How well do first-principles methods describe wurtzite ZnTe (P63mc)?

### Lattice constant c
| source | value | notes |
|---|---|---|
| DFT-PBEsol | 7.046 Å | calculated |
| DFT-r2SCAN | 7.1 Å | calculated |
| DFT-PBE | 7.174 Å | calculated |
| DFT-HSE06 | 7.129 Å | calculated |
| DFT (LDA) | 6.978 Å | calculated |
| measured | 7.09 Å | hexagonal high-temperature form, high-temperature form, above 430 C |
| measured | 6.99 Å | diffraction |

### Volume
| source | value | notes |
|---|---|---|
| SevenNet-l3i5 (machine-learned potential) | 29.66 Å³/atom | calculated |
| r²SCAN+rVV10 | 28.12 Å³/atom | calculated |
| SevenNet-0+D3(BJ) (machine-learned potential) | 28.24 Å³/atom | calculated |
| DFT-r2SCAN | 28.58 Å³/atom | calculated |
| RPBE | 30.59 Å³/atom | calculated |
| optB86b-vdW | 28.76 Å³/atom | calculated |
| DFT-HSE06 | 29 Å³/atom | calculated |
| DFT (LDA) | 27.01 Å³/atom | calculated |
| MACE-MPA-0 (machine-learned potential) | 29.92 Å³/atom | calculated |
| r²SCAN+D4 | 28.22 Å³/atom | calculated |
| bond-order (force field) | 27.41 Å³/atom | calculated |
| DFT-PBEsol | 27.94 Å³/atom | calculated |
| CHGNet 0.3.0 (machine-learned potential) | 29.64 Å³/atom | calculated |
| DFT-PBE | 29.53 Å³/atom | calculated |
| measured | 27.59 Å³/atom | diffraction |

### Lattice constant a
| source | value | notes |
|---|---|---|
| DFT-PBEsol | 4.28 Å | calculated |
| DFT (LDA) | 4.235 Å | calculated |
| DFT-HSE06 | 4.334 Å | calculated |
| DFT-r2SCAN | 4.312 Å | calculated |
| DFT-PBE | 4.36 Å | calculated |
| measured | 4.31 Å | hexagonal high-temperature form, high-temperature form, above 430 C |